Formula  Symmetry  System  Functional  Remark  Result  experiment
Co2NiCu  R3m  -  PBEsol  -  lattice constant a 2.459 Å; lattice parameter c 24.25 Å; D_calc 9.415 g/cm^3; mean nearest-neighbor separation 2.427 Å; shortest bond length from Ni to its first coordination sphere 2.452 Å; distance from Ni to its farthest first-shell neighbor 2.502 Å  -
4H-SiC  -  -1% axial strain in the [11-20] direction  PBEsol  -  lowest zone-center optical phonon frequency (negative if imaginary) 187.0 cm^-1  -
HfTiO4  I-4m2, #119  pressurized to 12 GPa  LDA  -  theoretical E_gap 2.22 eV  HfTiO4 (orthorhombic, Pbcn): optical gap = 3.42 eV (film, as deposited, indirect allowed transition, XPS Hf:Ti 0.48:0.52, optical absorption)
tetragonal RbTaO3  -  -  LDA  -  mean atomic volume 12.7 Å³/atom  RbTaO3 (C2/m): volume = 16.53 Å³/atom (diffraction)
Sc2GeSiO7  Cm, #8  -  optB88-vdW  doubtful: it includes the strain energy of another functional's geometry  formation energy -3.11 eV/atom  -
HgS  P6_3mc, #186  +2.25% isotropic strain within the (0001) plane  r2SCAN  -  lowest zone-center optical phonon frequency (negative if imaginary) 17.42 cm^-1  -
YAlO3  R32, #155  -  MACE-MPA-0 (machine-learned potential)  without LO-TO splitting  highest Γ-point phonon frequency 676 cm^-1  -
Pb3S2Se  Immm  -  r2SCAN  doubtful: it includes the strain energy of another functional's geometry  formation energy -0.68 eV/atom  -
Hf2ZrS3Se3  -  2D sheet  PBEsol  -  valence band maximum below the vacuum level 5.75 eV  -
GaPO4  I-4, #82  -  PBEsol  -  lowest zone-center optical phonon frequency (negative if imaginary) 127.4 cm^-1  -
ZrSn2S5Se  P3m1  -  PBE+D3(BJ)  -  formation energy -0.89 eV/atom  -
Pb2HfNbO6  P4mm, #99  -  PBEsol  -  D(E) averaged from about 0.2 eV below to about 0.2 eV above EF 0.446 states/eV per atom; ΔE (vs. P4/mmm phase) 5.58 meV atom⁻¹  -
TlGaTe2  -  2D sheet  HSE06@PBE  doubtful  valence band maximum below the vacuum level 5.04 eV  -
Na2Ag2SeTe  P4mm, #99  -  PBEsol  -  bulk modulus 37 GPa  -
KLaTi2O6  I-42m  -  PBEsol  -  formation energy -3.09 eV/atom  -
NbTi3O8  C222  -  SevenNet-0 (machine-learned potential)  -  bulk modulus 157 GPa  -
W3SnS4Te4  P3m1, #156  -  LDA  doubtful: it includes the strain energy of another functional's geometry  formation energy -0.41 eV/atom  -
BC8 Si  -  -1.5% isotropic strain within the (001) plane  PBE  without LO-TO splitting  highest Γ-point phonon frequency 461 cm^-1  unstrained Si (diamond cubic, Fd-3m): highest zone-centre phonon = 520 cm⁻¹ (single crystal, micro-Raman)
Cd2SSe  P3m1, #156  +1% axial strain in the [0001] direction  r2SCAN+D4  -  mean atomic volume 26.9 Å³/atom  -
MnFeB8  P2/m, #10  -  PBEsol  doubtful: it includes the strain energy of another functional's geometry  formation energy -0.27 eV/atom  -
Rb2AgCrF6  Fm-3m, #225  -1% axial strain in the [110] direction  SevenNet-0 (machine-learned potential)  -  mean atomic volume 17.1 Å³/atom  -
InScZnO4  R3m, #160  +3% axial strain in the [1-100] direction  HSE06  -  theoretical E_gap 3.38 eV  -
W5MoN6  P-6m2, #187  -  PBE  -  mean atomic volume 10.4 Å³/atom  -
TiW  Cmmm, #65  +1.2% axial strain in the [001] direction  PBE  -  lattice constant a 3.159 Å; lattice constant b 4.529 Å; lattice parameter c 4.541 Å; D_calc 11.84 g/cm^3; mean nearest-neighbor separation 2.761 Å; shortest bond length from Ti to its first coordination sphere 2.761 Å  -